Sr2AuSb in Fm-3m / hybrid DFT (HSE06) / calculated bandgap: 0.88 eV
HfPdGa2 in Pnma / DFT (r2SCAN) / calculated bandgap: 0.00 eV
half-Heusler LiCdAs in F-43m / hybrid DFT (HSE06) / calculated bandgap: 0.69 eV
Cu3AlS4 in I-42m / hybrid DFT (HSE06) / calculated bandgap: 0.00 eV
Rb2AgVS4 in Fddd / hybrid DFT (HSE06) / calculated bandgap: 2.36 eV
BaTa2O6 in P-31m / HSEsol / calculated bandgap: 5.95 eV; vs measured: BaTa2O6 (orthorhombic): band gap 4.1 eV
anti-Ruddlesden-Popper Ca4Sb2O in I4/mmm / DD-RSH-CAM with spin-orbit coupling / calculated bandgap: 1.54 eV
Zn2SnSiAs4 in I-4 / DFT (r2SCAN) / calculated bandgap: 0.98 eV
FeSbS in P21/c / hybrid DFT (HSE06) / calculated bandgap: 1.35 eV
Zn2GeS4 in I-4 / TASK / calculated bandgap: 3.11 eV
CaMgSn2O6 in P4/mmm / hybrid DFT (HSE06) / calculated bandgap: 3.20 eV
Nd2Al3Si in P6/mmm / DFT (r2SCAN) (remark: 4f levels left out) / calculated bandgap: 0.00 eV
AgTaF6 in P42/mcm / hybrid DFT (HSE06) / calculated bandgap: 5.45 eV
Ba3GdRu2O9 in P63/mmc / DFT (r2SCAN) / calculated bandgap: 0.54 eV
Ti5FeSb2 in I4/mcm / DFT (r2SCAN) / calculated bandgap: 0.00 eV
1T-ZrSe2 in P-3m1 / hybrid DFT (HSE06) / calculated bandgap: 1.11 eV; vs measured: band gap 1.12 eV (single crystal, optical absorption)